DFT results

monoclinic InAl$_{2}$B (space group C2/m, No. 12) | HSE06 | average volume per atom: 18 Å3/atom
beta-RbSiH$_{3}$ (100), 13.8 Å thick layer | r2SCAN+D3(BJ) | electron affinity (EA): 2.0 eV
TaMn2Ge (space group P4/mmm), Hf substituting for Ta, 1 in 8 | PBEsol | unit-cell parameter a: 4.088 angstrom | c-axis lattice parameter: 3.086 angstrom | mean dopant–neighbour distance over the 8 closest atoms: 2.596 angstrom | change in cell volume per atom: 0.672 %
monoclinic PbCdBr$_{2}$I$_{2}$ (space group C2/m, No. 12) | r2SCAN+D3(BJ) | average volume per atom: 36 Å3/atom
rhombohedral RbCrSe$_{2}$ (space group R3m, No. 160), neutral selenium vacancy (V$_{Se}$) (site 1 of 2), 28-atom supercell | HSE06 (remark: doubtful) | calculated maximum gap around the Fermi energy: 0.834 eV
MnHgTe2 (space group R-3m), (11-20) surface, 3.8 Å film | PBEsol | net magnetization: 1.2 μB/atom
cubic Cr (311) (space group Im-3m, No. 229), 6.4 Å thick layer | r2SCAN+rVV10 | calculated band gap: 0.0 eV [observed: bulk Cr (bcc, Im-3m): band gap 0 eV (a metal, no gap)]
tetragonal NiAgAl$_{3}$ (space group I4mm, No. 107), zinc on the aluminum site (Zn$_{Al}$) (next to 4 Ag and 8 Al), on 1 of 15 sublattice sites | r2SCAN | unit-cell parameter a: 2.790 angstrom | c-axis lattice parameter: 18.52 angstrom | mean dopant–neighbour distance over the 12 closest atoms: 2.833 angstrom | change in cell volume per atom: -0.680 %
monoclinic HgS (space group Cm, No. 8) | WC | calculated band gap: 0.0 eV [observed: HgS (α (trigonal)): band gap 2.0 eV]
orthorhombic Ag$_{2}$CdSiS$_{4}$ (space group Pmn2$_{1}$, No. 31), bismuth on the sulfur site (Bi$_{S}$) (site 1 of 3), on 1 of 16 sublattice sites | AM05 (remark: doubtful: the moment doesn't fit the electron count, so bands are partly filled on this k-mesh) | total magnetic moment per cell: 0.873 μ_B | maximum site-projected spin moment: 0.252 μ_B
Co3NiAu2Cu2N2 (space group Fmmm) | LDA | net magnetization: 0.3 μB/atom
trigonal Nb$_{4}$W$_{3}$Mo$_{2}$ (10-10) (space group P-3m1, No. 164), 11.7 Å thick layer | r2SCAN (remark: doubtful) | average DOS within approximately ±0.2 eV of the Fermi level: 0.767 states/eV per atom
rhombohedral InNbO$_{3}$ (space group R-3, No. 148), 2D sheet, 1 layer thick | LDA | valence band maximum below the vacuum level: 5.6 eV
tetragonal Co$_{3}$Si (101) (space group I4/mcm, No. 140), 4.0 Å thick layer | SevenNet-0 (machine-learned potential) (remark: doubtful) | γ$_{surf}$: 1.7 J m⁻²
trigonal Sn$_{2}$PtS$_{2}$Se$_{4}$ (space group P3m1, No. 156) | r2SCAN+rVV10 | calculated maximum gap around the Fermi energy: 0.368 eV | calculated E$_{LUMO}$ − E$_{HOMO}$: 0.368 eV
trigonal ZnNbF$_{6}$ (space group P312, No. 149), neutral oxygen interstitial (O$_{i}$), 24-atom supercell | r2SCAN | largest displacement of a host atom: 2.137 angstrom
tetragonal AgAlO$_{2}$ (space group I-42d, No. 122) | HSE06 | average volume per atom: 13 Å3/atom [observed: AgAlO2 (P63/mmc): volume 11.09 Å³/atom (diffraction)]
hexagonal PtNi$_{6}$Ge (space group P-6m2, No. 187), neutral nickel vacancy (V$_{Ni}$) (site 1 of 2), 24-atom supercell | optPBE-vdW | average DOS within approximately ±0.4 eV of the Fermi level: 1.464 states/eV per atom | spin polarization around the Fermi energy: -18.66 % | total magnetic moment per cell: 4.321 μ_B | maximum site-projected spin moment: 0.277 μ_B
hexagonal IrCo$_{6}$Pt (space group P-6m2, No. 187), neutral nitrogen interstitial (N$_{i}$), 24-atom supercell | PBEsol | average DOS within approximately ±0.4 eV of the Fermi level: 1.125 states/eV per atom | spin polarization around the Fermi energy: -23.29 % | maximum site-projected spin moment: 1.698 μ_B
monoclinic WMo$_{3}$P$_{6}$As$_{2}$ (space group Cm, No. 8) | r2SCAN | unit-cell parameter a: 11.36 angstrom | length of lattice vector b: 3.188 angstrom | c-axis lattice parameter: 10.15 angstrom
rhombohedral In$_{3}$Ga$_{2}$P$_{2}$Sb$_{3}$ (11-20) (space group R3m, No. 160), 4.3 Å thick layer | HISS+SOC | calculated minimum direct energy gap: 2.234 eV
Co5Ge3 (space group Cmmm) | PBEsol | unit-cell parameter a: 6.469 angstrom | length of lattice vector b: 7.505 angstrom | c-axis lattice parameter: 3.687 angstrom
NbNi8, (100) film, about 11 Å thick ({110} on the underlying cubic axes), with Co for the outermost Ni | HSE06 (remark: doubtful) | electron work function: 4.3 eV
monoclinic Ba$_{2}$ZnAsSb (space group P2$_{1}$/m, No. 11) | PBEsol | formation energy: -0.9 eV atom⁻¹